First-principles data

* PtSnS₂Te₂ [P2/m, No. 10], -1.2% (001) biaxial strain: rev-vdW-DF2 average volume per atom 24.6 Å3/atom
* C₁₈H₁₀Cl₂O₂S₂ [P-1, No. 2]: r2SCAN+D3(BJ)-ATM average volume per atom 11.1 Å3/atom [experiment: volume = 11.20 Å³/atom (130 K, diffraction)]
* ordered PuSe₀.₂₅S₀.₇₅ [Pm-3m, No. 221]: GGA-PBEsol average volume per atom 21.7 Å3/atom
* MnP-type MoAs, +1.5% uniaxial deformation along [010]: PET-MAD-S 1.6 (machine-learned potential) average volume per atom 16.5 Å3/atom
* Sc₂SeTe₂ [R-3m, No. 166], +2.4% (0001) biaxial strain: r2SCAN+rVV10 average volume per atom 28.4 Å3/atom
* Mo₂Sr₂NO₅ [P4/mmm, No. 123]: GGA-PBEsol average volume per atom 12.3 Å3/atom
* Ge₇Si₆C₃ [R3m, No. 160]: r²SCAN average volume per atom 17.5 Å3/atom
* Al3B4N6As [R3m], +0.8% biaxial strain in the (0001) plane: r²SCAN average volume per atom 9.1 Å3/atom
* Li₂Co₅Fe [I4/mmm, No. 139]: PET-OMat-S (machine-learned potential) average volume per atom 11.0 Å3/atom
* NbCo2 [P63/mmc], -3% biaxial strain in the (10-10) plane: GGA-PBEsol average volume per atom 11.8 Å3/atom [experiment: unstrained NbCo2 (Fd-3m): volume = 12.95 Å³/atom (diffraction)]
* Ga₂Ir₂ScSr [P-3m1, No. 164]: HSEsol average volume per atom 19.8 Å3/atom
* Pt₂CoPd [P4/mmm, No. 123]: PET-OMat-S (machine-learned potential) average volume per atom 14.5 Å3/atom